First-principles data

Ca2Pd2Sn (C2/c) by r²SCAN, for the best-conducting or the mean polarisation (remark: above a zero of ε1 at 3.49 eV that is too damped to count) -> lowest plasmon energy ħω_p (highest-conductivity or averaged polarization) 10.85 eV
Mg2CdV2O8 (P21/c, no. 14) by r2SCAN -> lattice thermal conductivity along the a axis at room temperature from the Boltzmann transport equation with r2SCAN 2.13 W/mK, phonon thermal conductivity along b at room temperature from r²SCAN Boltzmann transport calculations 2.10 W/mK, c-axis lattice thermal conductivity at room temperature from the Boltzmann transport equation with r2SCAN 3.10 W/mK, Λ at κ_cum/κ_L = 0.5 (r2SCAN phonon BTE, 300 K) 26.5 nm, isotopically pure average lattice thermal conductivity at room temperature (r2SCAN, BTE) 2.45 W/mK, four-phonon contribution to the total scattering rate of heat-carrying phonons at room temperature (BTE, r2SCAN) 11.1 %
tetragonal BaO2 (I4/mmm, no. 139) by r2SCAN -> net magnetization 0.00 μB per atom
Fe3Ni (P4/mmm, no. 123) by G0W0@PBEsol -> excited-electron lifetime at 2 eV from one-shot GW on top of PBEsol 2.7 fs, PBEsol+G₀W₀ inelastic mean free path (IMFP) of 2 eV electrons 0.9 nm, G0W0/PBEsol hot-hole lifetime at 2 eV 2.5 fs, ratio of majority-spin to minority-spin electron inelastic mean free paths at 2 eV (G0W0 on PBEsol) 21.5
Sc4Zr2Tc3Al3 (P-3m1), (01-12) surface by r2SCAN -> vacuum work function 3.67 eV
Na2Pb2Te3 (R-3m, no. 166) by r²SCAN, of the electrons alone, at long wavelengths -> birefringence 0.663, index of refraction (n) 3.266
Zn2GeP2Se (I-4m2, no. 119), temperature: 300 by Boltzmann equation in r²SCAN -> average κ_L (r2SCAN, 300 K) 20.8 W/mK, r2SCAN BTE phonon thermal conductivity κ_ph in the direction of poorest heat conduction at room temperature 14.37 W/mK, anisotropy factor κ_lat(max)/κ_lat(min) at room temperature from the BTE with the r2SCAN meta-GGA 1.67, average phonon linewidth-to-frequency ratio at room temperature from the Boltzmann transport equation with r2SCAN 0.72 %, ratio of coherence conductivity κ_c to total lattice thermal conductivity κ_L at room temperature (BTE with the r2SCAN functional) 0.37 %
ScAl5C4O (R3m, no. 160) by HSE06 with spin-orbit coupling where it matters, over all directions -> effective mass of electrons 0.41 m₀
HgZn3Sb8 (P21, no. 4), temperature: 300 by r²SCAN+rVV10 -> c-axis lattice thermal conductivity at room temperature from the Boltzmann transport equation with r2SCAN 2.29 W/mK
Pb2Se5 (P21212), carriers: electrons, level: amset, length: 12, thickness: 3, oxide: 0.7, gates: 2, supply: 0.6, off: -8 by DEVSIM, from AMSET on r²SCAN's bands -> I_on (n-type FET) 446 μA/μm
SnGeTe2 (Pmc21, no. 26) by HSE06 with spin-orbit coupling -> minimum direct gap minus fundamental gap from HSE06 with spin-orbit coupling 0.27 eV, E_g(HSE06) − E_g(HSE06+SOC) 0.11 eV
MgGeTeO6 (P42nm), temperature: 300 by Boltzmann equation in PET-MAD, on a structure that the potential relaxed and DFT didn't -> average κ_L at room temperature (MLIP, BTE) 23.60 W/mK, BTE-calculated κ_latt in the direction of easiest heat flow at room temperature (ML interatomic potential) 26.37 W/mK, lattice contribution to the thermal conductivity at room temperature, minimized over direction (Boltzmann equation, ML interatomic potential) 22.22 W/mK, max/min LTC anisotropy at room temperature (MLIP-BTE) 1.19, mean lattice contribution to the thermal conductivity at room temperature with all elements monoisotopic (Boltzmann equation, machine-learnt potential) 24.34 W/mK, mean ratio of phonon linewidth to phonon frequency at room temperature from the Boltzmann equation with MLIP force constants 0.84 %
BaAl3 (P63/mmc, no. 194) by r²SCAN, from the optical spectrum -> intraband plasma energy ħω_p 3.93 eV
AgCu2TaTeSe3 (Cm, no. 8) by r2SCAN -> volume 25.8 Å^3/atom
Li2CrO3 (C2/m, no. 12) by r²SCAN+U -> D_calc 3.83 g cm⁻³, decomposition energy (negative if stable) 35 meV atom⁻¹
Mg4VO5 (P-3m1, no. 164) by r²SCAN+U -> largest local moment 2.20 μ_B, net magnetization 0.00 T, magnetic energy difference ΔE = E_other − E_FM (lowest-energy other order) -266 meV per magnetic atom
Tl2RuO4 (Pnma) by r2SCAN -> net magnetization 0.00 μB per atom
hexagonal WN (P-6m2, no. 187), (0001) facet by r2SCAN -> vacuum work function 5.97 eV; vs expt.: WN (phase not stated): work function = 5 eV
LaRh2B2 (Fddd, no. 70) by r2SCAN -> bulk elastic modulus 171 GPa
Cs2RuOs(CN)6 (Fm-3m) by r²SCAN+rVV10 -> net magnetization 0.00 μB per atom
trechmannite (AgAsS2) by r²SCAN+rVV10 -> volume 21.2 Å^3/atom; vs expt.: volume = 21.44 Å³/atom (diffraction)
Pb7Bi4Se13 (C2/m, no. 12) by r²SCAN+rVV10 -> shear modulus 21 GPa, elastic modulus 55 GPa
SiAs (P63/mmc, no. 194), temperature: 300 by Boltzmann equation in PET-MAD, on a structure that the potential relaxed and DFT didn't -> average κ_L at room temperature (MLIP, BTE) 93.10 W/mK, BTE-calculated κ_latt in the direction of easiest heat flow at room temperature (ML interatomic potential) 135.72 W/mK, lattice contribution to the thermal conductivity at room temperature, minimized over direction (Boltzmann equation, ML interatomic potential) 7.85 W/mK, max/min LTC anisotropy at room temperature (MLIP-BTE) 17.29, mean lattice contribution to the thermal conductivity at room temperature with all elements monoisotopic (Boltzmann equation, machine-learnt potential) 94.50 W/mK, mean ratio of phonon linewidth to phonon frequency at room temperature from the Boltzmann equation with MLIP force constants 0.22 %
Zn3SeS2 (Cc, no. 9) by HSE06 -> computed band gap 2.99 eV